Crystal; Symmetry; Case; measured; Theory; Remark; Result
tetragonal Au2 Nb3; I4/mmm, No. 139; -3% axial strain in the [001] direction; -; DFT (PBEsol); -; calculated E_gap 0.00 eV
rhombohedral C1 Hg1 Mn2; R-3m, No. 166; -; -; optB86b-vdW; -; calculated E_gap 0.00 eV
tetragonal Co3 Nb1; I4/mmm, No. 139; -; -; PET-OMat-S (machine-learned potential); -; "single-crystal elastic constant C44 124.9 GPa; ν_VRH 0.285; polycrystalline longitudinal sound velocity 5.958 km s⁻¹; transverse sound velocity v_t of the polycrystalline aggregate 3.265 km s⁻¹; elastic Debye temperature θ_D 469.3 K"
tetragonal In1 Np2 Pd2; P4/mbm, No. 127; -; -; r2SCAN+SOC; not the ground state; "electronic density of states near the Fermi level (within about 0.2 eV) 1.053 states/eV per atom; highest spin magnetic moment among all atomic sites 3.579 μB; largest orbital moment magnitude on any atom 1.490 μB"
monoclinic Be2 Hg1 S4 Zn1; Cm, No. 8; -; -; r2SCAN0; -; calculated E_gap 3.78 eV
monoclinic Mo1 Se2; C2/m, No. 12; under biaxial strain of +2.25% in the (100) plane, other dimensions fixed; unstrained Mo1 Se2 (P63/mmc): band gap 1.1 eV (indirect); r2SCAN meta-GGA; -; calculated E_gap 0.00 eV
tetragonal Ag6 Cd1 In1; P4/mmm, No. 123; -; -; r2SCAN meta-GGA; -; electronic density of states near the Fermi level (within about 0.2 eV) 0.282 states/eV per atom
NiGeF4; C2/c; at 3 GPa; -; HSE06 hybrid DFT; -; magnetic moment 0.33 μB/atom
rhombohedral Ag2 Al1 Cu1 Sc4; R-3m, No. 166; -; -; HSE06 hybrid DFT; -; "electronic density of states near the Fermi level (within about 0.2 eV) 0.596 states/eV per atom; ν_VRH 0.290; polycrystalline longitudinal sound velocity 5.192 km s⁻¹; transverse sound velocity v_t of the polycrystalline aggregate 2.825 km s⁻¹; elastic Debye temperature θ_D 348.9 K"
orthorhombic Ni2 Pd3 Pt1 Si3; Amm2, No. 38; under biaxial strain of +1.5% in the (001) plane; -; DFT (PBEsol); -; volume per atom 13.1 Å³/atom
LaYSc2O6; P4/mmm; -; -; MACE-MPA-0 (machine-learned potential); -; lowest optical phonon frequency at Γ (imaginary shown as negative) -198.3 1/cm
trigonal F2 O6 P2 Si1; P-3, No. 147; under biaxial strain of +0.75% in the (0001) plane; -; r2SCAN+D3(BJ); -; volume per atom 11.2 Å³/atom
rhombohedral Mn1 Ni2 O6 Ta1; R3, No. 146; -; -; r2SCAN meta-GGA; -; formation energy from the elements -2.03 eV atom⁻¹
tetragonal Al4 Ga1 Sb5; I-4m2, No. 119; -; -; r2SCAN meta-GGA; -; "orientationally averaged effective hole mass (harmonic average) 0.173 mₑ; Voigt–Reuss–Hill shear modulus 32.97 GPa; Young's modulus (Voigt–Reuss–Hill average) 82.58 GPa; single-crystal elastic constant C11 105.4 GPa; single-crystal elastic constant C12 21.26 GPa"
orthorhombic Bi2 Ge1 S2 Te2; Pmm2, No. 25; external pressure of 0.5 GPa; -; B3LYP; -; volume per atom 33.2 Å³/atom
HfZrIr2Co2Cd2; P-4m2; -; -; HSE06 hybrid DFT; -; calculated E_gap 0.00 eV
orthorhombic Cd2 Ge1 O4; Pbam, No. 55; lattice parameters set to Cd2SnO4 values; -; r2SCAN meta-GGA; -; bulk modulus B_0 104 GPa
cubic Au3 Ir1; Pm-3m, No. 221; -; -; SOGGA; -; volume per atom 16.0 Å³/atom
tetragonal Cd4 S1 Se2 Te1; P-4m2, No. 115; +0.5% axial strain in the [001] direction; -; Stillinger-Weber (force field); -; "strain energy per atom 0.132 meV/atom; σ_uniaxial (tensile > 0) 0.300 GPa"
trigonal Cd1 Hg1 Mg2 Te4; P3m1, No. 156; -; -; DFT (PBEsol); -; formation energy from the elements -0.53 eV atom⁻¹
SiSe2; P6322; -; SiSe2 (Ibam): volume 28.25 Å³/atom (diffraction); MACE-MPA-0 (machine-learned potential); -; volume per atom 35.1 Å³/atom
NiTe2O6F2; P-3; -; -; rev-vdW-DF2; -; formation energy from the elements -1.03 eV atom⁻¹
monoclinic Cd1 Ni1 Y2; P21/m, No. 11; -; -; r2SCAN meta-GGA; -; avg. NN distance at the Cd site (9 neighbors) 3.075 Å
hexagonal Al3 B5 N8; P-6m2, No. 187; external pressure of 2 GPa; -; HSE06 hybrid DFT; doubtful: the cells may differ in a second way, such as a distortion that only some of them made, so their differences needn't come from the stated change; calculated E_gap 0.91 eV